First-principles data

crystal; space group; case; theory; result; measured
CsNbCl₆; C2/c, No. 15; -; PBE; "mass density 2.72 g cm⁻³; energy above the lowest-energy combination of other phases -34 meV atom⁻¹; cohesive energy per atom 3.60 eV atom⁻¹"; -
CuNbW₂S₆; Amm2, No. 38; -; PBE; total magnetic moment per atom 0.00 μ_B/atom; -
CrRh₂VO₆; R3, No. 146; start: r²SCAN; spin-polarised G0W0@r2SCAN; energy separation from the CBM up to the lowest empty d state in one-shot GW on r2SCAN 0.00 eV; -
RbNaTiO₃; C2/c, No. 15; -; r²SCAN; "shear modulus G 21.8 GPa; modulus of elasticity 59 GPa"; -
NaMoF₄; P2₁/c, No. 14; -; r²SCAN; "maximum local magnetic moment 1.65 μB; μ0M 0.00 T; energetic preference for ferromagnetism over the lowest-lying alternative ordering -17 meV per magnetic atom"; -
Mn₃RhAl₄; P4/mmm, No. 123; -; r²SCAN; "mass density 5.68 g cm⁻³; energy above the lowest-energy combination of other phases 27 meV atom⁻¹; cohesive energy per atom 4.20 eV atom⁻¹; electronic DOS g(EF) 0.38 per eV per atom"; -
NaHg₃O₃Cl; R-3, No. 148; -; r2SCAN+rVV10; compression modulus 33 GPa; -
BiSI; I4₁md, No. 109; -; r²SCAN; calculated energy band gap 2.13 eV; BiSI (Pnma): band gap = 1.5 eV (powder, room-temperature diffuse reflectance)